DFT results

TiSi2C3 (P3m1), (0001) plane strained biaxially by +1.5% by PET-OMat-S (machine-learned potential) → volume 11.7 Å³ per atom
magnesia (Fm-3m) by PBE+D3(BJ) → volume 9.4 Å³ per atom; vs lab value: volume = 9.33 Å³/atom (298 K, diffraction)
delafossite CuAlO2 (R-3m), at 8 GPa by PET-OMAD-S (machine-learned potential) → volume 9.5 Å³ per atom; vs lab value: CuAlO2 (R-3m) at ambient pressure: volume = 10.04 Å³/atom (diffraction)
tantalum trialuminide (P4/mmm) by EAM (force field) (remark: doubtful: it relaxed to a cell whose proportions differ from the given one's by over 8%) → volume 17.2 Å³ per atom; vs lab value: TaAl3 (I4/mmm): volume = 15.75 Å³/atom (293 K, diffraction)
rock-salt lead(II) selenide, uniaxial [001] strain of +1.5% by PET-OMat-S (machine-learned potential) → volume 30.4 Å³ per atom; vs lab value: unstrained PbSe (Fm-3m): volume = 28.45 Å³/atom (120 K, diffraction)
hcp La (P63/mmc), -0.75% biaxial strain in the (10-10) plane by PET-MAD-S 1.6 (machine-learned potential) → volume 36.4 Å³ per atom; vs lab value: unstrained La (Fm-3m): volume = 37.13 Å³/atom (diffraction)
NaTlO2 (sodium thallium oxide) (R-3m) by r2SCAN → volume 13.4 Å³ per atom
calcium cyanamide (R-3m), (0001) plane strained biaxially by -0.8% by PBEsol → volume 14.1 Å³ per atom; vs lab value: unstrained CaCN2 (R-3m): volume = 14.54 Å³/atom (diffraction)
HfSiC2 (R3m), uniaxial [0001] strain of -2% by optB88-vdW → volume 13.0 Å³ per atom
AlB2-type hafnium diboride, under 10 GPa by PET-OMAD-S (machine-learned potential) → volume 9.4 Å³ per atom; vs lab value: HfB2 (P6/mmm) at ambient pressure: volume = 9.90 Å³/atom (diffraction)
fluorite-type In2Pt by PBE+SOC → volume 22.6 Å³ per atom; vs lab value: volume = 21.48 Å³/atom (diffraction)
Ba2Mg4BiAs3 (barium magnesium bismuth arsenide) (Cm) by LDA → volume 27.3 Å³ per atom